Simulation summary

compound, symmetry, system, theory, volume [Å³/atom], experiment
CsCl-type ruthenium aluminide, -, -, rev-vdW-DF2, 13.5, volume 13.39 Å³/atom (diffraction)
TmNi2B2C, I4/mmm, -, PBE, 10.8, -
Ru2CoNiSi8, P2/m, under 1.5 GPa pressure, PET-OMat-S (machine-learned potential), 14.0, -
GaAl6PAs6, Imm2, -, PBEsol, 23.1, -
body-centered cubic strontium, -, -, r2SCAN, 55.5, Sr (Fm-3m): volume 56.32 Å³/atom (diffraction)
MnFePdNi5, Immm, (010) in-plane biaxial strain of +1.2%, PBEsol, 11.5, -
NbW3S3Se5, Cm, uniaxial strain ∥ [001]: -0.5%, PBE+D3(BJ), 19.2, -
AlB3N3As, Pmm2, -, r²SCAN+D3(BJ), 11.9, -
Cs2LiInCl6, R-3m, -, LDA, 25.4, volume 28.02 Å³/atom (diffraction)
CsCNTe, Pnma, -, PBEsol, 30.0, -
NaY2CuS4, Cmcm, +1.5% uniaxial strain along [001], r2SCAN, 21.8, -
TiMoS4, P-6m2, at 4 GPa, LDA, 16.3, -
Ge5S4Se, Immm, -, MACE-MPA-0 (machine-learned potential), 20.8, -
AuIn2Sn2, Aea2, -, PBEsol, 24.2, -
Tl2BiAsSnS6, P3, -, LDA, 25.0, -
AlNiCu, P3m1, -, PBEsol, 12.1, -
rock-salt cadmium telluride, Fm-3m, (001) in-plane biaxial strain of -1.5%, PBE+D3(BJ), 26.8, unstrained CdTe (F-43m): volume 34.01 Å³/atom (diffraction)
Au2ZnSiS4, I-42m, under 4 GPa pressure, r2SCAN, 19.5, -
WHfSe2Te2, P-6m2, -, vdW-DF-C09, 23.5, -
InBNSb, P3m1, -, PBE+D3(BJ), 17.5, -
nitratine (sodium nitrate), -, -, LDA, 11.4, volume 12.28 Å³/atom (diffraction)
AlTaO4 (aluminum tantalate), I-4m2, -, MACE-MPA-0 (machine-learned potential), 11.8, AlTaO4 (C2/m): volume 11.73 Å³/atom (diffraction)
Pb3Sn2S4Se, Cm, -, MACE-MPA-0 (machine-learned potential), 26.9, -
rhombohedral rubidium germanium iodide, R3m, (10-10) in-plane biaxial strain of +3%, rSCAN, 46.0, unstrained RbGeI3 (Pm-3m): volume 43.07 Å³/atom (diffraction)